When KLaRu2O6 (space group P4/mmm, no. 123) is calculated with SevenNet-l3i5 (machine-learned potential), the atomic volume is 12.7 Å3/atom. When Cr3SnO8 (space group C2/m) is calculated with MACE-MPA-0 (machine-learned potential), the GH is 77.36 GPa and the Hill-averaged Young's modulus is 202.3 GPa. When ReSSe (space group P-3m1) (+2% biaxial strain in the (0001) plane) is calculated with PBE, the density of states within about 0.2 eV of the Fermi energy is 0.991 states/eV per atom. When NaAgCl2 (space group R3m, no. 160) is calculated with PBEsol, the unit cell dimension a is 4.271 Å, the lattice parameter c is 20.60 Å, the D_calc is 3.088 g/cm3 and the average nearest-neighbour interatomic distance is 2.572 Å. When β-elemental gallium is calculated with PBE (remark: doubtful), the Fermi-surface average of vF is 13.74 10⁵ m/s. We ran revPBE on NaCl-type cerium monoxide (remark: doubtful) and found that its density of states within about 0.2 eV of the Fermi energy is 3.096 states/eV per atom. When beta-cristobalite silicon(IV) oxide (space group Fd-3m, no. 227) ((111) biaxial strain, ε = -1%) is calculated with PBEsol, the atomic volume is 16.9 Å3/atom. As measured, unstrained SiO2 (Fd-3m) has a volume of 15.04 Å³/atom (diffraction). We ran PBE on TaNbIr2 (space group P4/mmm) and found that its calculated band-gap energy is 0.00 eV. We ran PBE on CoZn (space group P6/mmm, no. 191) (spin polarisation off) and found that its atomic volume is 14.2 Å3/atom. When lead zirconate titanate 50/50 (space group I4mm, no. 107) (uniaxially strained by +1.5% along [001]) is calculated with HSE06, the calculated band-gap energy is 3.65 eV. We ran RPBE on Y2Se2Te (space group I-4m2, no. 119) and found that its atomic volume is 35.5 Å3/atom. We ran rev-vdW-DF2 on MoReS4 (space group P-6m2, no. 187) and found that its density of states within about 0.2 eV of the Fermi energy is 0.617 states/eV per atom, its spin polarization near the Fermi level is 21.48 % and its largest local magnetic moment (spin contribution) is 0.397 μ_B. We ran revPBE on Ta8Nb2C5 (space group C2/m) (+1.5% uniaxial strain along [100]) and found that its density of states within about 0.4 eV of the Fermi energy is 0.315 states/eV per atom. We ran rev-vdW-DF2 on CdSn3O4 (space group P4mm, no. 99) and found that its calculated band-gap energy is 0.44 eV. When Sc2AlIn3N6 (space group C2/m, no. 12) (shear strain of +2.25% between the [100] and [010] directions) is calculated with r²SCAN, the conduction-band effective mass is 0.23 m_0. When ZrPtAs2Cl2 (space group P2/m) is calculated with LDA (remark: doubtful), the density of states within about 0.2 eV of the Fermi energy is 0.329 states/eV per atom. We ran PBE on LaYTaNbO8 (space group P2, no. 3) ((001) biaxial strain, ε = +0.75%) and found that its conduction-band effective mass is 2.26 m_0. We ran GFN1-xTB (tight binding) on cubic gallium monoarsenide (uniaxially strained by -3% along [111]) (remark: without LO-TO splitting) and found that its highest Γ-point phonon frequency is 229 cm^-1. When unstrained GaAs (F-43m) is measured, the highest zone-centre phonon is 269 cm⁻¹ (far-infrared ellipsometry). We ran AM05 on CdZnF4 (space group Cmmm) and found that its atomic volume is 13.2 Å3/atom. We ran PBE+D3(BJ) on BaBiS2F (space group P4/nmm, no. 129) and found that its lowest optical phonon frequency at Γ (imaginary shown as negative) is -95.65 cm^-1. When Mo3Co2Ni (space group Cmmm, no. 65) is calculated with PET-OMat-S (machine-learned potential), the atomic volume is 13.0 Å3/atom. We ran HSE06@PBE on NaLiLu2O4 (space group I-4m2, no. 119) and found that its calculated minimum direct energy gap is 6.326 eV. We ran PBE on V7Fe6 (space group R-3m, no. 166) (in the unit cell of Ta7Fe6) (remark: doubtful) and found that its calculated band-gap energy is 0.00 eV. We ran HSE06 on Li2CaMn3O8 (space group R-3m, no. 166) and found that its largest local magnetic moment (spin contribution) is 2.704 μ_B.